Simulation summary

platinum silicide in P213, cubic was studied in PBE (remark: without LO-TO splitting), where its top optical phonon equals 288 cm-1.

Ge5Si in P3m1 (+2% biaxial strain in the (0001) plane) was studied in GFN1-xTB (tight binding) (remark: without LO-TO splitting), where its top optical phonon equals 305 cm-1.

Within PBE, Se4SnZr in P-4m2, tetragonal (remark: without LO-TO splitting) is found to have a top optical phonon of 222 cm-1.

magnesium bismuthide in P-3m1, trigonal (lattice fixed to that of Mg3Sb2) was studied in vdW-DF-C09 (remark: without LO-TO splitting), where its top optical phonon equals 256 cm-1.

Within PET-OMAD-S (machine-learned potential), CuInP4Sn2 in I-4, tetragonal (remark: without LO-TO splitting) is found to have a top optical phonon of 340 cm-1.

CoFe2Mn in Imm2, orthorhombic was studied in PET-OMat-S (machine-learned potential) (remark: without LO-TO splitting), where its top optical phonon equals 311 cm-1.

cinnabar (mercuric sulfide) in P3221, trigonal ((0001) plane strained biaxially by -1%) was studied in PET-OMat-S+D3(BJ) (machine-learned potential) (remark: without LO-TO splitting), where its top optical phonon equals 319 cm-1. Experiment gives unstrained HgS (cinnabar, P3121) a highest zone-centre phonon of 347.6 cm⁻¹ (powder, Raman spectroscopy).

Within PBEsol, AgCdMg2 in Fm-3m, cubic (at 4 GPa) (remark: without LO-TO splitting) is found to have a top optical phonon of 249 cm-1.

Within PET-OMat-S (machine-learned potential), YNiPdAl3 in P63/mmc (remark: without LO-TO splitting) is found to have a top optical phonon of 458 cm-1.

Within PBE, t-zirconium dioxide (remark: without LO-TO splitting) is found to have a top optical phonon of 620 cm-1. Experiment gives it a highest zone-centre phonon of 648 cm⁻¹ (tetragonal, powder, Raman spectroscopy).

Ge2IrPd in P21, monoclinic was studied in PET-OMat-S (machine-learned potential) (remark: without LO-TO splitting), where its top optical phonon equals 205 cm-1.

Within PET-OMat-S (machine-learned potential), HfZrTiN3 in C2/m (remark: without LO-TO splitting) is found to have a top optical phonon of 650 cm-1.

Within PBE+D3(BJ), epsilon-indium monoselenide ((0001) plane strained biaxially by +1.5%) (remark: without LO-TO splitting) is found to have a top optical phonon of 219 cm-1. Experiment gives unstrained InSe (P-6m2) a highest zone-centre phonon of 226 cm⁻¹ (Raman scattering).

Within PET-OMAD-S+D3(BJ) (machine-learned potential), Al4S2SeTe in P3m1, trigonal (at 3 GPa) (remark: without LO-TO splitting) is found to have a top optical phonon of 491 cm-1.

Within PET-OMAD-S (machine-learned potential), an ultrathin sheet of BiSbSeTe2 (isotropic in-plane strain of +1%) (remark: without LO-TO splitting) is found to have a top optical phonon of 178 cm-1.

Within PBE, BaSrMg4As4 in P-3m1 (remark: without LO-TO splitting) is found to have a top optical phonon of 287 cm-1.

Within SevenNet-0 (machine-learned potential), ErHgSn in F-43m, cubic (remark: without LO-TO splitting) is found to have a top optical phonon of 119 cm-1.

Within GFN1-xTB (tight binding), Bi3SbSe3Te3 in R3m, rhombohedral (remark: without LO-TO splitting) is found to have a top optical phonon of 229 cm-1.

Within MACE-MPA-0 (machine-learned potential), a sheet of WMoS4 (on the lattice of WMoSe4) (remark: without LO-TO splitting) is found to have a top optical phonon of 410 cm-1.

Within SevenNet-0 (machine-learned potential), α-strontium disilicide ((001) plane strained biaxially by +2.25%) (remark: without LO-TO splitting) is found to have a top optical phonon of 328 cm-1.

HfW3Si3Ge in Pm was studied in PET-OMat-S (machine-learned potential) (remark: without LO-TO splitting), where its top optical phonon equals 450 cm-1.

GaAl4As5 in Cm was studied in PET-MAD-S 1.6+D3(BJ) (machine-learned potential) (remark: without LO-TO splitting), where its top optical phonon equals 378 cm-1.

Within r²SCAN+rVV10, NiRb2Te2 in Immm, orthorhombic (remark: without LO-TO splitting) is found to have a top optical phonon of 240 cm-1.

Within GFN1-xTB (tight binding), Ge2PbSi7 in R3m, rhombohedral (remark: without LO-TO splitting) is found to have a top optical phonon of 455 cm-1.

WNbSi2 in Immm was studied in PET-OMat-S (machine-learned potential) (remark: without LO-TO splitting), where its top optical phonon equals 387 cm-1.

Within PET-OMat-S (machine-learned potential), CdMg2N2 in P-3m1, trigonal (remark: without LO-TO splitting) is found to have a top optical phonon of 484 cm-1.

Within MACE-MPA-0 (machine-learned potential), CdMg2O4Zn in P4/mmm, tetragonal (remark: without LO-TO splitting) is found to have a top optical phonon of 535 cm-1.

A sheet of Sb2SeTe2 was studied in PET-OMat-S (machine-learned potential) (remark: without LO-TO splitting), where its top optical phonon equals 187 cm-1.

Within PBEsol, NaCuS in P4/nmm (+3% biaxial strain in the (001) plane) (remark: without LO-TO splitting) is found to have a top optical phonon of 265 cm-1.

Within PBE+D3(BJ), trigonal tellurium in P3121, trigonal (uniaxial ε_[11-20] = +1.5%, ε_⊥ = 0) (remark: without LO-TO splitting) is found to have a top optical phonon of 126 cm-1. Experimentally, unstrained Te (P3221) has a highest zone-centre phonon of 141 cm⁻¹ (Raman at room temperature).

Within PBEsol, ordered Si0.5Ge0.5 in R-3m, rhombohedral (remark: without LO-TO splitting) is found to have a top optical phonon of 467 cm-1. In the lab, Si0.5Ge0.5 (diamond-type random alloy, Fd-3m) shows a highest zone-centre phonon of 490 cm⁻¹ (film, 300 K, Raman scattering).

Within SevenNet-l3i5 (machine-learned potential), Cs3NbO8 in I-42m, tetragonal (remark: without LO-TO splitting) is found to have a top optical phonon of 928 cm-1. When it is measured, the highest zone-centre phonon is 835 cm⁻¹ (powder, room-temperature Raman).